Formula; Symmetry; System; Functional; Result; measured
orthorhombic ordered W0.5Mo0.5O3; Cmm2; -; PBE; "lattice constant a 10.80 Å; lattice constant b 10.83 Å; lattice constant c 3.945 Å; density 5.409 g/cm³; shortest distance from Mo to its first shell of neighbours 1.736 Å; longest distance from Mo to its first shell of neighbours 1.796 Å"; -
tetragonal Pd5B; I4/mmm; -1.2% [110] uniaxial strain; PBE; "lattice constant a 3.092 Å; lattice constant c 17.86 Å; density 10.56 g/cm³; mean distance to the nearest neighbour 2.262 Å; shortest distance from B to its first shell of neighbours 1.983 Å; longest distance from B to its first shell of neighbours 2.198 Å"; -
monoclinic CoCuTe3; C2/m; +2% isotropic strain within the (001) plane; rev-vdW-DF2; "lattice constant a 6.842 Å; lattice constant b 3.955 Å; lattice constant c 16.67 Å; density 7.508 g/cm³; mean distance to the nearest neighbour 2.576 Å; shortest distance from Co to its first shell of neighbours 2.381 Å"; -
orthorhombic ordered Ge0.25Si0.75; Cmcm; +4.5% [001] uniaxial strain; r2SCAN; "lattice constant a 7.752 Å; lattice constant b 10.80 Å; lattice constant c 4.059 Å; density 3.067 g/cm³; mean distance to the nearest neighbour 2.365 Å; shortest distance from Ge to its first shell of neighbours 2.407 Å"; -
orthorhombic SnWS4; Imma; +1% isotropic strain within the (001) plane; PBE; "lattice constant a 6.844 Å; lattice constant b 7.855 Å; lattice constant c 10.77 Å; density 4.942 g/cm³; mean distance to the nearest neighbour 2.447 Å; shortest distance from S to its first shell of neighbours 2.376 Å"; -
M'-YTaO4; -; -0.8% isotropic strain within the (001) plane; PBE; "lattice constant a 5.107 Å; lattice constant b 5.495 Å; lattice constant c 5.363 Å; density 7.414 g/cm³; mean distance to the nearest neighbour 1.988 Å; shortest distance from Ta to its first shell of neighbours 1.882 Å"; "YTaO4 (M' monoclinic, P2/c): density 7.55 g/cm³ (lightly doped phosphor); YTaO4 (P2/c): a = 5.108 Å (powder XRD, on the paper's own axes)"
HfZrTi2Si8; Cm; -0.5% biaxial strain in the (001) plane; PBE; "lattice constant a 7.199 Å; lattice constant b 7.206 Å; lattice constant c 7.343 Å; density 5.307 g/cm³; mean distance to the nearest neighbour 2.528 Å; shortest distance from Si to its first shell of neighbours 2.400 Å"; -
monoclinic ordered InP0.25As0.5Sb0.25; Pm; +1.5% isotropic strain within the (001) plane; PBEsol; "lattice constant a 7.641 Å; lattice constant b 4.406 Å; lattice constant c 7.491 Å; density 5.334 g/cm³; mean distance to the nearest neighbour 2.634 Å; shortest distance from P to its first shell of neighbours 2.560 Å"; -